Computed values

rhombohedral LuLiTe<sub>2</sub> in #166 by PBEsol -> volume 26.5 Å³/atom
layered perovskite SRO214 by PBEsol -> volume 13.3 Å³/atom; vs measured: volume = 13.63 Å³/atom (295 K, diffraction)
orthorhombic Ru<sub>5</sub>Ta<sub>2</sub>W in #42 by HISS -> volume 14.6 Å³/atom
NaSrAs in F-43m by MACE-MPA-0 (machine-learned potential) -> volume 30.6 Å³/atom; vs measured: NaSrAs (P-62m): volume = 27.04 Å³/atom (diffraction)
inverse perovskite Ba<sub>3</sub>GeO in #62 by r2SCAN -> volume 31.1 Å³/atom
monoclinic Hf<sub>3</sub>Sc<sub>2</sub>YC<sub>3</sub>N<sub>3</sub> in #8 by r2SCAN -> volume 12.6 Å³/atom
monoclinic Ca<sub>3</sub>N<sub>2</sub> (tricalcium dinitride) in #12 by HSE06 -> volume 17.2 Å³/atom
hexagonal Ni<sub>3</sub>Pt<sub>2</sub>La in #191 by r2SCAN -> volume 16.2 Å³/atom